Simulation summary

formula, symmetry, experimental value, method, computed band gap [eV]
Rb2LiYbF6, Fm-3m, -, HSE, 6.65
Mn3Pd12Bi, P4/mmm, -, r²SCAN, 0.00
CsRb2Bi2Cl9, P-3m1, -, r2SCAN+rVV10, 3.36
ScMgNiGa, F-43m, -, HSE, 0.00
Ba3SiO, Pm-3m, "Ba3SiO (orthorhombic inverse perovskite, Pnma): band gap 0.62 eV (ceramic, 300 K, diffuse reflectance)", r2SCAN+rVV10, 0.00
Pd3Pt2Au4, C2/m, -, HSE, 0.00
Hf4TaZn3, P4/mmm, -, r²SCAN, 0.00
C10H23NO4, P-1, -, HSE, 5.20
CsRbNbF6, P-31c, -, HSE, 2.49
NaCeAu2P2, P-3m1, -, r²SCAN, 0.00
Rb2NpSe3, C2/m, -, HSE, 2.20
elpasolite Rb2KGaF6, Fm-3m, -, HSE, 8.46
Rb3Na(CO3)2, P-3m1, -, r²SCAN, 3.97
C5H2N2O6U, C2/c, -, HSE, 3.61
Cu2PuCl8, P-1, -, HSE, 2.17
Ba3As14, P2_1/c, -, HSE, 1.76
Cu2NiF8, P2_1/c, -, HSE, 2.22
C8H6F8N4O8, P2_1/c, -, r2SCAN+rVV10, 4.22
Cu2CdSiTeS3, Cm, -, HSE, 1.71
Cs2CuPdCl6, I4/mmm, -, HSE, 0.00
Rb2ThSi3O9, P6_3/m, -, HSE, 6.25
C7H6O3S, P2_1/c, -, HSE, 3.40
CsLaBeSe3, Cmcm, -, r2SCAN+rVV10, 2.68
Sc11In9Ga4, Cmmm, -, r²SCAN, 0.00
ZnGa3Sb4, I-42m, -, r2SCAN+rVV10, 0.00
RuHBrCl6, C2, -, r2SCAN+rVV10, 0.40
Tl2PbGeCl6, C2/m, -, HSE, 2.61
TlTaH2Cl8, P-1, -, HSE, 3.55
CsLi6NbO6, R-3m, -, HSE, 5.24
Rb2PbTe3O12, R-3m, -, HSE, 2.33
HfZrTiZn, P4mm, -, r²SCAN, 0.00
Cm(NO3)(SO4)·3H2O, P2_1/m, -, r2SCAN+rVV10, 3.40